Simulation summary

PdCuSc₂ (Fm3̄m) / PET-MAD-S 1.6 (machine-learned potential) / volume 17.5 Å³ per atom
LaAgSb (P63/mmc) / r2SCAN meta-GGA / density 7.588 g/cm³ / mean distance to the nearest neighbour 2.965 Å / lattice constant a 4.728 Å / lattice constant c 8.330 Å / mean distance from the Ag site to its 3 nearest neighbours 2.730 Å
MoSi2-type PdTi₂, +1.5% biaxial (110) strain at constant perpendicular cell length / PET-MAD-S 1.6 (machine-learned potential) / lowest optical phonon at the zone centre (negative if imaginary) 149.7 cm⁻¹
HgPbNa₂Cl₆ (R3), [11̄00] axis strained uniaxially by +0.75% / GGA-PBEsol (remark: without LO-TO splitting) / highest zone-center phonon 238 cm⁻¹
CoIrW₂ (Pmmm) / r2SCAN+rVV10 / calculated band gap 0.00 eV
AgW₄ (I4/m) / MS-PBEl (remark: doubtful: it includes the strain energy of another functional's geometry) / formation energy 0.48 eV per atom
Al₂GaFe₃ (P4/mmm), ε_biax = -3.6% in the (001) plane / GGA-PBEsol / density of states within about 0.2 eV of the Fermi level 1.090 states/eV per atom / spin polarisation near the Fermi level -72.10 % / largest spin moment on one atom 0.794 μB / energy relative to the unstrained cell 25.14 meV/atom / mean in-plane stress, positive in tension -9.835 GPa
CdZn₃SSe₂Te (P1), [001] axis strained uniaxially by +0.8% / r2SCAN meta-GGA (remark: without LO-TO splitting) / highest zone-center phonon 286 cm⁻¹
K₂CsPO₄ (I4̄2m), under an applied pressure of 5 GPa / r2SCAN meta-GGA / lattice constant a 6.104 Å / lattice constant c 7.311 Å / density 3.731 g/cm³ / mean distance to the nearest neighbour 1.979 Å / mean distance from the P site to its 4 nearest neighbours 1.545 Å
β-Cr2N (P-31m) / r2SCAN meta-GGA / volume 9.5 Å³ per atom; vs experiment: volume = 9.97 Å³/atom (diffraction)
AgYLaSc (P4mm) / GGA-PBEsol / density 6.148 g/cm³ / mean distance to the nearest neighbour 3.089 Å / lattice constant a 3.529 Å / lattice constant c 8.254 Å / mean distance from the Sc site to its 13 nearest neighbours 3.292 Å
Re₃N (P6̄m2) / r2SCAN-L / density of states within about 0.2 eV of the Fermi level 0.449 states/eV per atom / mean Fermi velocity 5.964 10⁵ m/s